First-principles data

HSE run on cubic AlCo2Mn (Fm-3m, no. 225), ε_biax = +2.4% in the (111) plane finished: N(E) within ~0.2 eV of EF = 0.329 states/eV per atom, spin polarization near EF = -21.27 %, max. atomic spin moment ms = 4.042 μB
AM05 run on rhombohedral ordered ZnS0.6Se0.4 (R-3m, no. 166) (remark: doubtful: it includes the strain energy of another functional's geometry) finished: formation enthalpy = -0.43 eV/atom
GGA-PBEsol run on rhombohedral SrBaCsO6I (R3, no. 146) finished: mean electronic dielectric constant ε∞ = 3.383, direction-averaged n(0) = 1.839, birefringence (ne − no) = -0.070
HISS run on monoclinic AgAu2Ni (Cm, no. 8) finished: atomic volume = 15.8 Å^3/atom
r2SCAN+SOC run on orthorhombic RuNbTa2N4 (Pmm2, no. 25) finished: N(E) within ~0.2 eV of EF = 0.409 states/eV per atom
r²SCAN run on Mg3BN3 (P4/mmm), +1.6% biaxial strain in the (001) plane, other dimensions held finished: strain energy Es = 4.777 meV per atom, average in-plane normal stress (+ tensile, − compressive) = 4.621 GPa
WC run on orthorhombic ordered In0.6Al0.4P0.6As0.4 (Imm2, no. 44), ε_biax = -1% in the (001) plane finished: atomic volume = 24.5 Å^3/atom
HSE run on tetragonal ordered Sr0.75Ca0.25H2 (I4/mmm, no. 139) (remark: without LO-TO splitting) finished: top zone-centre optical mode = 1052 cm-1
GGA-PBEsol run on potassium nitrate-III finished: atomic volume = 15.3 Å^3/atom [expt.: volume 15.04 Å³/atom (123 K, diffraction)]
WC run on tetragonal Al2Se2Te (I41md, no. 109) finished: hole effective mass mh* harmonically averaged over directions = 1.504 m_0
BEEF-vdW run on monoclinic PbCd2MgSSe3 (Pm, no. 6) finished: lowest zone-center optical phonon frequency (negative if imaginary) = 28.46 cm-1
HSE run on rhombohedral RuTiO3 (R-3, no. 148) finished: formation enthalpy = -2.08 eV/atom
GGA-PBEsol run on rhombohedral ordered Cd0.4Zn0.6S0.2Se0.8 (R3m, no. 160) finished: formation enthalpy = -0.63 eV/atom
DD-RSH-CAM run on B3PAsSb (Cm), +0.8% uniaxial strain along [100] finished: theoretical lowest direct band-gap energy E_dir = 1.582 eV
PET-MAD-S 1.6 (machine-learned potential) run on Cs2CaMgBi2 (P-4m2) finished: formation enthalpy = -0.78 eV/atom
r²SCAN run on trigonal Sn2Si (P3m1, no. 156) finished: formation enthalpy = 0.14 eV/atom
r²SCAN run on hexagonal Hf4GeC2S (P-6m2, no. 187) finished: atomic volume = 15.4 Å^3/atom
r²SCAN run on MgWCl6 (R-3) finished: atomic volume = 22.6 Å^3/atom
LDA (VWN) run on tetragonal Sc4Gd (I4/mmm, no. 139) finished: total magnetic moment per atom = 0.00 μB/atom
HSE run on trigonal Zn4Hg2S3Se3 (P3m1, no. 156), uniaxial [0001] strain of +1% finished: lowest zone-center optical phonon frequency (negative if imaginary) = 23.83 cm-1
HSE run on tetragonal ordered In0.2Ga0.4Al0.4As (I-4m2, no. 119), +3% strain along [110], no Poisson relaxation finished: mean nearest-neighbour distance = 2.508 Å, minimum first-shell distance around Ga = 2.494 Å, longest Ga–neighbour distance in the first coordination sphere = 2.504 Å
GGA-PBEsol run on cubic InCuSc (F-43m, no. 216) finished: N(E) within ~0.2 eV of EF = 1.164 states/eV per atom, mean Fermi speed = 2.729 10⁵ m/s, intraband plasma frequency ωp (isotropic average) = 3.803 eV, directionally averaged resistivity–mean free path product = 12.07 10⁻¹⁶ Ω m²
SCAN+rVV10 run on tetragonal Ga2At3 (I41/amd, no. 141), ε_biax = -0.75% in the (110) plane finished: strain energy Es = 0.800 meV per atom, average in-plane normal stress (+ tensile, − compressive) = -0.183 GPa
HSE run on Cs2YbCl4 (I4/mmm), at 4.5 GPa finished: c-axis lattice parameter = 16.44 Å, calculated density = 4.381 g cm⁻³, volumetric change = -15.35 %
AM05 run on rhombohedral CuCo3Ti2 (R-3m, no. 166) finished: N(E) within ~0.2 eV of EF = 1.433 states/eV per atom, spin polarization near EF = -26.97 %, max. atomic spin moment ms = 0.449 μB
SCAN run on Mg2CdP2 (P3m1) finished: formation enthalpy = -0.55 eV/atom
PET-OMAD-S (machine-learned potential) run on tetragonal SnAg2BeTe4 (I-42m, no. 121), +2.25% shear deformation between [100] and [001] finished: strain energy Es = 0.971 meV per atom, shear stress = 0.464 GPa
r²SCAN run on Ta2AuSi (P4/mmm) finished: N(E) within ~0.2 eV of EF = 0.468 states/eV per atom, mean Fermi speed = 4.798 10⁵ m/s, intraband plasma frequency ωp (isotropic average) = 4.641 eV, basal-plane Drude plasma energy ħω_p = 4.994 eV, directionally averaged resistivity–mean free path product = 13.33 10⁻¹⁶ Ω m², in-plane ρλ product = 11.63 10⁻¹⁶ Ω m²
r2SCAN+D3(BJ)-ATM run on rhombohedral AgSb3 (R-3m, no. 166) finished: N(E) within ~0.2 eV of EF = 0.489 states/eV per atom, mean Fermi speed = 10.16 10⁵ m/s
WC run on tetragonal MnYSi (P4/nmm, no. 129) finished: theoretical energy gap = 0.00 eV
PBEsol+DMFT run on WCo2 (Immm) finished: max. long-lived d moment (PM state) = 0.302 μB, maximum short-time (τ = 0) d-shell moment = 1.476 μB, effective mass enhancement = 1.525
r2SCAN-L run on Sc2ZnAl3 (R-3m) finished: N(E) within ~0.2 eV of EF = 0.696 states/eV per atom